Simulation summary

When Ta2CrRh [P4/mmm] is calculated with DFT-r2SCAN, the reflectance (λ = 450 nm) is 55 %, the reflectance (λ = 550 nm) is 57 %, the reflectance (λ = 633 nm) is 58 % and the reflectance (λ = 650 nm) is 58 %.

We ran DFT-r2SCAN on FeCuZn [I4mm] and found that its CIE L* is 77, its CIELAB a* is 9, its b* value is 6 and its metric chroma C*_ab is 11.

We ran DFT-r2SCAN on Mg2O7PV [Cm] and found that its effective hole mass 11° away from the [10−1] direction is 4.1 m_e, its valence-band hole effective mass at an angle of 20° to the reciprocal axis c* is 6.4 m_e and its b-axis hole effective mass is 8.6 m_e.

We ran r²SCAN shifted to the HSE06 gap on Ba3Ti3O6(BO3)2 [P-62m] and found that its RI at 589 nm (polarization ⊥ c) is 2.06 and its refractive index n in the crystallographic c direction at λ = 589 nm is 2.21.

We ran DFT-r2SCAN on La2Cu7Zn2Al [P2/m] and found that its average QTAIM atomic volume of La is 21.5 Å3, its average QTAIM atomic volume of Cu is 15.5 Å3, its average QTAIM atomic volume of Zn is 16.1 Å3 and its average QTAIM atomic volume of Al is 12.3 Å3.

We ran DFT-r2SCAN on KAu3Si2 [C2/m] and found that its average QTAIM atomic volume of K is 20.3 Å3, its average QTAIM atomic volume of Au is 28.8 Å3 and its average QTAIM atomic volume of Si is 14.2 Å3.

When F6GaSr [R-3m] is calculated with DFT-r2SCAN, the site-projected magnetic moment of F is 0.16 Bohr magnetons.

When Al2AuPd8 [Immm] is calculated with DFT-r2SCAN, the closest Pd–Al contact distance is 2.55 angstrom, the minimum Pd–Pd interatomic distance is 2.67 angstrom and the closest Pd–Au contact distance is 2.74 angstrom.

When Au5PtY6 [Immm] is calculated with DFT-r2SCAN, the wavelength of the reflectance dip is 400 nm and the reflectivity at the bottom of the spectral dip is 29 %.

We ran DFT-HSE06 on K2O7PaV2 [C2/m] and found that its calculated smallest direct band-gap energy E_g,dir is 1.21 eV and its calculated SOC-corrected band gap is 1.03 eV.

We ran DFT-r2SCAN on Sr2PtCu3Sb4 [P-4m2] and found that its density of states at the Fermi energy is 0.37 per eV per atom.

When HfLa3Rb3S8 [R-3m] is calculated with r²SCAN+rVV10, the occupation n_3p per S atom is 4.9 and the mean energy of the filled sulfur 3p states measured from the valence band edge is -1.23 eV.

When Mg3Ni7RhY [R3m] is calculated with DFT-r2SCAN, the site-projected magnetic moment of Rh is 0.18 Bohr magnetons.

We ran r²SCAN+rVV10 on BiGaIn [I4mm] and found that its average QTAIM atomic volume of In is 24.8 Å3, its average QTAIM atomic volume of Ga is 21.0 Å3 and its average QTAIM atomic volume of Bi is 30.2 Å3.

We ran DFT-r2SCAN on Al3CuHf2 [P6_3/mmc] and found that its unscreened plasma frequency is 3.40 eV, its Fermi velocity v_F (rms) is 3.71 ×10⁵ m/s, its λ × ρ_0 is 16.9 ×10⁻¹⁶ Ω m², its min. plasma freq. is 2.91 eV, its largest principal plasma frequency is 4.21 eV and its resistivity × MFP along the best axis is 11.4 ×10⁻¹⁶ Ω m².

When CuIrPtZr [Pmmm] is calculated with DFT-r2SCAN, the elastic modulus c11 is 323 GPa, the elastic modulus c12 is 182 GPa, the elastic modulus c13 is 170 GPa, the elastic modulus c22 is 304 GPa, the elastic modulus c23 is 172 GPa and the elastic modulus c33 is 306 GPa.

We ran DFT-r2SCAN on LaAg3Zn [I4mm] and found that its La-5d N(E_F) per eV per La atom is 1.18, its La-4f N(E_F) per eV per La atom is 0.14, its Ag-4d N(E_F) per eV per Ag atom is 0.043 and its Zn-3d N(E_F) per eV per Zn atom is 0.010.

When CaGe2Pd5 [Immm] is calculated with DFT-r2SCAN, the reflectance (λ = 450 nm) is 54 %, the reflectance (λ = 550 nm) is 59 %, the reflectance (λ = 633 nm) is 58 % and the reflectance (λ = 650 nm) is 59 %.

We ran DFT-r2SCAN on Ag3ClCrO4 [P4/nmm] and found that its B/G is 7.44, its P-wave velocity V_P is 3.77 km/s, its shear-wave speed c_s is 1.27 km/s, its mean acoustic wave velocity is 1.45 km/s, its Debye temperature θ_D is 172 K and its minimum lattice thermal conductivity is 0.56 W m-1 K-1.

We ran r²SCAN+rVV10 on BiLiO4Pb2 [Pmmn] and found that its hole density-of-states effective mass is 4.1 m_e, its valence band effective density of states N_v at room temperature is 2.1e+20 cm⁻³ and its energy offset between the first and second valence bands is 0.00 eV.

We ran r²SCAN+U on O9Sr3TaTi2 [P-3m1] and found that its elastic shear modulus is 106 GPa, its E-modulus is 267 GPa, its negative ratio of transverse to axial strain is 0.26, its crystal density is 6.10 g cm⁻³, its bulk modulus under hydrostatic loading is 182 GPa and its A_U is 0.05.

We ran r²SCAN+rVV10 on C14H14MnN4O4 [Iba2] and found that its occupation n_2p per N atom is 3.5, its mean energy of the filled nitrogen 2p states measured from the valence band edge is -6.60 eV, its occupation n_1s per H atom is 0.5 and its mean energy of the filled hydrogen 1s states measured from the valence band edge is -7.44 eV.

We ran DFT-r2SCAN on PrTl3 [Pm-3m] and found that its density of states at the Fermi energy is 0.47 per eV per atom.

When C14H13NO7 [P21] is calculated with r²SCAN+rVV10, the average QTAIM atomic volume of C is 8.9 Å3, the average QTAIM atomic volume of H is 6.0 Å3, the average QTAIM atomic volume of O is 16.3 Å3 and the average QTAIM atomic volume of N is 7.7 Å3.

When Al2BaMg3 [C2/m] is calculated with DFT-r2SCAN, the real part of the relative permittivity at 633 nm is -3.4 and the Im(ε) at 633 nm is 23.

We ran DFT-r2SCAN on Mg2Pt3Ta [P4/mmm] and found that its formation energy per atom is -0.82 eV per atom.

We ran DFT-r2SCAN on C2CeCo [Cc] and found that its bulk modulus B_0 is 151 GPa.

We ran DFT-r2SCAN on Ti6InGa2 [P42/mnm] and found that its average QTAIM atomic volume of Ti is 14.3 Å3, its average QTAIM atomic volume of In is 23.6 Å3 and its average QTAIM atomic volume of Ga is 22.1 Å3.

We ran DFT-HSE06 on MgO3Zn2 [Imm2] and found that its calculated band gap is 3.21 eV. In the lab, MgO3Zn2 (alloy, P63mc) shows a band gap of 3.99 eV (film, optical transmission).

We ran DFT-r2SCAN on AgAl3Cu4La2 [P-4m2] and found that its interband ε_2 at 3 eV is 7.6 and its interband ε_2 at 5 eV is 7.7.

We ran DFT-r2SCAN on BaCuO2Br [Cmcm] and found that its energy above the convex hull is 0.0 meV/atom, its cohesive energy of the solid is 4.40 eV per atom and its crystal density is 4.74 g cm⁻³.

We ran r²SCAN+U on CdF9K3Mn2 [P-3m1] and found that its effective mass of electrons is 0.56 m_e.